{"compound": "Bi3InSe6", "space_group": "R3m, rhombohedral", "measured": "Bi1.5In0.5Se3 (alloy, R-3m): band gap = 0.6 eV (film, optical)", "method": "GW (G0W0@r²SCAN)", "calculated VBM–CBM gap [eV]": 0.89}
{"compound": "TaAs2 (tantalum diarsenide)", "space_group": "C2/m, monoclinic", "system": "(001) biaxial strain, ε = +1%", "method": "HSE", "calculated VBM–CBM gap [eV]": 0.00}
{"compound": "BGa6P6Sb", "space_group": "R3m, rhombohedral", "method": "SOGGA11", "calculated VBM–CBM gap [eV]": 0.00}
{"compound": "Ir2NiSe4", "space_group": "C2/m, monoclinic", "system": "-2.4% [001] uniaxial strain, lateral dimensions fixed", "method": "r²SCAN+rVV10", "calculated VBM–CBM gap [eV]": 0.00}
{"compound": "orthorhombic ZnSiN2", "space_group": "Pna21", "system": "+3% shear strain between [001] and [100]", "method": "r²SCAN", "calculated VBM–CBM gap [eV]": 3.87}
{"compound": "Nb2Pt2Se5Te3", "space_group": "P3m1, trigonal", "system": "lattice parameters set to Ti2Pt2Se5Te3 values", "method": "HSE06+D3(BJ)", "calculated VBM–CBM gap [eV]": 0.00}
{"compound": "InGaZnO4 (IGZO)", "space_group": "R3m, rhombohedral", "measured": "InGaZnO4 (R-3m): band gap = 3.27 eV (powder, optical gap)", "method": "r²SCANh", "calculated VBM–CBM gap [eV]": 2.66}
{"compound": "Ag3BiO4", "space_group": "I-42m, tetragonal", "method": "MS1", "calculated VBM–CBM gap [eV]": 0.00}
{"compound": "CuAl2-type dimolybdenum boride", "measured": "band gap = 0 eV (a metal, no gap)", "method": "HSE", "calculated VBM–CBM gap [eV]": 0.00}
{"compound": "C4H6AuF6N2P", "space_group": "Pa-3, cubic", "system": "under uniaxial strain of +1% in the [110] direction", "method": "r²SCAN+D3(BJ)", "remark": "doubtful: the cells may differ in a second way, such as a distortion that only some of them made, so their differences needn't come from the stated change", "calculated VBM–CBM gap [eV]": 4.93}
{"compound": "Al6PSb5", "space_group": "Pmmm, orthorhombic", "method": "HSE", "calculated VBM–CBM gap [eV]": 0.00}
{"compound": "Ag3CuSe2", "space_group": "R32, rhombohedral", "system": "(11-20) biaxial strain, ε = -1.5%", "method": "HSE03", "calculated VBM–CBM gap [eV]": 0.34}
{"compound": "O9Si4Sn", "space_group": "C2, monoclinic", "system": "at 4.5 GPa", "method": "HSE", "calculated VBM–CBM gap [eV]": 4.43}
{"compound": "Ta2Si (ditantalum silicide)", "space_group": "I4/mcm, tetragonal", "measured": "band gap = 0 eV (metallic, no gap)", "method": "vdW-DF3-opt1", "calculated VBM–CBM gap [eV]": 0.00}
{"compound": "SnSe (tin selenide)", "space_group": "P21/m, monoclinic", "system": "under uniaxial strain of -2% in the [100] direction", "measured": "unstrained SnSe (orthorhombic Pnma layered): band gap = 0.83 eV (295 K, near-infrared absorption spectroscopy)", "method": "HISS+SOC", "calculated VBM–CBM gap [eV]": 0.88}
{"compound": "K2SiH6", "space_group": "Fm-3m", "method": "TASK", "calculated VBM–CBM gap [eV]": 4.40}
{"compound": "Ag2As2Ba", "space_group": "I4/mmm, tetragonal", "system": "at 4 GPa", "method": "DFT-LDA", "calculated VBM–CBM gap [eV]": 0.00}
{"compound": "CrNa2ScSe4", "space_group": "P2/m, monoclinic", "system": "↑↑↓ spin order", "method": "HSE", "calculated VBM–CBM gap [eV]": 1.59}
{"compound": "CaReSb2", "space_group": "P4/nmm, tetragonal", "method": "HSE", "calculated VBM–CBM gap [eV]": 0.00}
{"compound": "AlAs2In3Sb2", "space_group": "Amm2, orthorhombic", "system": "lattice parameters set to In3AlP2Sb2 values", "method": "r²SCAN", "calculated VBM–CBM gap [eV]": 0.39}
{"compound": "ZrTa2SnSe8", "space_group": "P2/m", "method": "BEEF-vdW", "calculated VBM–CBM gap [eV]": 0.00}
{"compound": "ZnGeS3", "space_group": "R-3", "method": "HSE", "calculated VBM–CBM gap [eV]": 1.99}
{"compound": "FeLaSi", "space_group": "P4/nmm, tetragonal", "system": "(100) biaxial strain, ε = +1.5%", "method": "r²SCAN", "calculated VBM–CBM gap [eV]": 0.00}
{"compound": "Lu6O12Ta", "space_group": "R-3, rhombohedral", "system": "(0001) biaxial strain, ε = -3%", "method": "optPBE-vdW", "calculated VBM–CBM gap [eV]": 0.00}